CuHg2BSe4 (space group I-4, No. 82) by HSE06 hybrid DFT -> ΔHf -0.26 eV/atom
Sc5SiSe4 (space group I4/m, No. 87) by r2SCAN meta-GGA -> lowest principal value of ρe-ph at 300 K from r2SCAN with any correction for spin-orbit interaction 20.81 μΩ·cm
neodymium pyrosilicate (Nd2Si2O7) (space group C2/m, No. 12), temperature: 300 by Boltzmann equation in PET-OMat, on a structure that the potential relaxed and DFT didn't -> off-diagonal share of the lattice thermal conductivity at 300 K in an MLIP-based BTE calculation 5.23 %, relative weight of the four-phonon channel in the scattering of phonons that carry heat, from MLIP-based Boltzmann transport at 300 K 15.3 %, phonon mean free path at 50% cumulative lattice thermal conductivity at 300 K (BTE, machine-learning potential) 16.2 nm, 300 K lattice thermal conductivity (LTC) along a from the Peierls–Boltzmann equation using a machine-learned potential 6.92 W m-1 K-1, BTE-calculated LTC along the b axis at 300 K using a machine-learning force field (MLFF) 3.45 W m-1 K-1, lattice thermal conductivity along [001] at 300 K obtained by solving the BTE with MLIP force constants 4.23 W m-1 K-1; vs experiment: Nd2Si2O7 (P41): thermal conductivity 1.2 W/(m K) (polycrystal, 295 K, steady-state thermoreflectance)
chalcopyrite BeSnP2 by r2SCAN meta-GGA -> cell volume per atom 19.9 A^3/atom
Ti4Ni3Ga (space group R-3m) by r2SCAN meta-GGA -> rms Fermi velocity 1.63 10⁵ m/s, plasma frequency along the a axis 2.60 eV, ħω_p,b 2.60 eV, c-axis plasma energy ħω_p 1.59 eV
La2UTc2 (space group P4/mbm, No. 127) by r2SCAN+rVV10, with independent particles -> extinction coefficient k of the film at 193 nm 2.44, film refractive index at 193 nm 1.04, film thickness required to reach an optical density of 3 at 193 nm 46 nm
Ti2O(PO4)2 (space group C2/m, No. 12), temperature: 300, mass of: Ti, mass: 178.5 by Boltzmann equation in the hybrid HSE06, with Ti's mass set to 178.5 -> direction-averaged lattice thermal conductivity κ_lat at 300 K from the HSE06 phonon BTE with one element's atomic mass altered 4.70 W m-1 K-1, largest eigenvalue of the κl tensor at 300 K (Peierls–Boltzmann equation, HSE06, mass of one species rescaled) 7.62 W m-1 K-1, lattice thermal conductivity along the least conductive direction at 300 K (BTE, HSE06, atomic mass of one element changed) 2.78 W m-1 K-1, lattice thermal conductivity anisotropy ratio κ_max/κ_min at 300 K (BTE, HSE06, one element's mass changed) 2.74, average isotopically pure lattice thermal conductivity at 300 K (BTE, HSE06, atomic mass of one element changed) 4.73 W m-1 K-1, phonon ⟨Γ/ω⟩ at 300 K (HSE06, BTE, modified mass for one element) 2.10 %
Lu3GaO6 (space group R-3, No. 148), temperature: 300, mass of: Lu, mass: 30.7 by Boltzmann equation in r2SCAN, with Lu's mass set to 30.7 -> κl,avg (300 K, BTE, r2SCAN, mass of one element modified) 10.88 W m-1 K-1, r2SCAN Boltzmann-transport lattice thermal conductivity κl along the best-conducting direction at 300 K after mass substitution on one element 11.10 W m-1 K-1, lattice thermal conductivity along the least conductive direction at 300 K (BTE, r2SCAN, one element's atomic mass modified) 10.44 W m-1 K-1, κ_lat anisotropy ratio (max/min) at 300 K from the r2SCAN phonon BTE with mass substitution on a single element 1.06, isotopically pure average lattice thermal conductivity at 300 K (r2SCAN, BTE, one element's mass changed) 10.91 W m-1 K-1, mean fractional linewidth ⟨Γ/ω⟩ at T = 300 K from the phonon BTE (r2SCAN, one element assigned a different mass) 1.39 %
cubic potassium tantalum oxide by DD-RSH-CAM with spin-orbit coupling -> theoretical Eg^dir − Eg (DD-RSH-CAM) 0.62 eV
In4As3P (space group P-43m) by r2SCAN+rVV10 -> theoretical bandgap 0.35 eV
Ba2H2O (space group Ibam, No. 72) by HSEsol -> theoretical direct band gap 3.40 eV, theoretical Eg^SOC 3.20 eV, mass density 4.10 g/cm³, energy relative to the most stable decomposition products 53 meV per atom
SrCa2O3 (space group P-3m1, No. 164) by r2SCAN meta-GGA -> phonon thermal conductivity κph in the direction where it is highest, from the Boltzmann equation with r2SCAN at 300 K 9.52 W m-1 K-1
Zr3GeO8 (space group I-42m, No. 121) by r2SCAN+rVV10 -> magnetic moment per atom 0.00 μB/atom
Ca2ScPt7As3 (space group I-4m2, No. 119) by r2SCAN meta-GGA -> ΔHf -1.00 eV/atom
Ca3Ga2P4 (space group C2/c, No. 15) by r2SCAN meta-GGA -> phonon thermal conductivity κph in the direction where it is highest, from the Boltzmann equation with r2SCAN at 300 K 2.33 W m-1 K-1
HfTi2 (space group P6/mmm, No. 191) by r2SCAN meta-GGA -> cell volume per atom 19.1 A^3/atom
Mn2Ni (space group Immm, No. 71) by r2SCAN meta-GGA -> largest local moment 3.72 Bohr magnetons, saturation magnetization 0.00 T, absolute DOS spin polarization at EF 0.00 %, energy of the lowest non-ferromagnetic order relative to the ferromagnetic state -138.3 meV per magnetic atom
Ca4ZnO5 (space group I4, No. 79) by Boltzmann equation in r2SCAN -> r2SCAN average phonon linewidth-to-frequency ratio at 300 K 11.6 %
Y2InSi2 (space group P4/mbm, No. 127) by optB86b-vdW -> mass density 5.39 g/cm³, energy relative to the most stable decomposition products 14 meV per atom, electronic density of states at the Fermi level N(EF) 0.34 per eV per atom
Zr2TaC (space group R-3m, No. 166) by r2SCAN meta-GGA -> mass density 8.99 g/cm³, energy relative to the most stable decomposition products 208 meV per atom, cohesive energy 7.09 eV/atom, electronic density of states at the Fermi level N(EF) 0.82 per eV per atom
CaSeO3 (space group R-3), temperature: 300 by HSE06 hybrid DFT -> κL along c at 300 K (HSE06, phonon BTE) 2.64 W m-1 K-1
In4SnSe8 (space group P-4, No. 81), (0 0 1) surface by r2SCAN+rVV10 -> specific surface energy 0.58 J/m^2
PbSb4S7 (space group P-3m1, No. 164) by HSE06+D3 -> theoretical direct band gap 0.60 eV, mass density 5.45 g/cm³, energy relative to the most stable decomposition products 85 meV per atom
CdAsP (space group Pna21) by HSEsol -> theoretical direct band gap 1.93 eV, theoretical Eg^SOC 1.77 eV, mass density 4.92 g/cm³, energy relative to the most stable decomposition products 26 meV per atom
In4PS3 (space group I4/mmm) by linear response in PBEsol -> electron-phonon interaction constant λ 0.68
Ta2Ni9Cu (space group C2/m, No. 12), (1 3 -2) surface, nonmagnetic calculation by r2SCAN meta-GGA -> work function φ 4.84 eV
Ba2CdTeO6 (space group R-3, No. 148) by r2SCAN meta-GGA -> theoretical bandgap 1.93 eV; vs experiment: Ba2CdTeO6 (I4/m): band gap 3.3 eV (powder, diffuse reflectance)
AgBSe2 (space group C2, No. 5) by HSE06 hybrid DFT -> theoretical direct band gap 2.47 eV, theoretical Eg^SOC 2.43 eV
InGeTe3 (space group P-31m, No. 162) by Boltzmann equation in r2SCAN+rVV10 -> proportion of κL due to wave-like phonon tunnelling at 300 K (Boltzmann equation, r2SCAN) 5.89 %, max-to-min anisotropy ratio of the phonon thermal conductivity at 300 K from r²SCAN BTE calculations 2.96, minimum over directions of the lattice thermal conductivity κl at 300 K from r2SCAN Boltzmann transport 0.76 W m-1 K-1, mean relative spectral width of the phonon modes at 300 K from Boltzmann transport theory at the r²SCAN level 2.74 %, mean κ_lat at T = 300 K obtained by solving the phonon Boltzmann equation with r2SCAN force constants 1.75 W m-1 K-1; vs experiment: InGeTe3 (R-3): thermal conductivity 0.78 W/(m K) (polycrystal, 295 K, laser flash with Dulong-Petit heat capacity)
ScMg2Zn (space group F-43m, No. 216) by r2SCAN meta-GGA -> mass density 3.37 g/cm³, energy relative to the most stable decomposition products 61 meV per atom, cohesive energy 2.37 eV/atom, electronic density of states at the Fermi level N(EF) 0.42 per eV per atom
B2 nickel titanium by r2SCAN meta-GGA -> magnetic moment per atom 0.00 μB/atom
wolfram (W), spin-orbit: if heavy by the Boltzmann equation for a metal (on r2SCAN's electron-phonon coupling, with PBEsol's spin-orbit correction) -> phonon contribution to the electrical resistivity at 300 K at the r2SCAN level, with any spin-orbit coupling (SOC) correction included 5.19 μΩ·cm, lowest principal value of ρe-ph at 300 K from r2SCAN with any correction for spin-orbit interaction 5.19 μΩ·cm, resistivity along the most resistive direction divided by that along the least resistive (r²SCAN, any spin-orbit correction included) 1.00, electron MFP at 300 K 22.0 nm, τ_Drude (300 K, r2SCAN, SOC-corrected where applicable) 20.6 fs, electrical resistivity of a square nanowire 8 nm wide at 300 K (r2SCAN, with any SOC correction) 19.9 μΩ·cm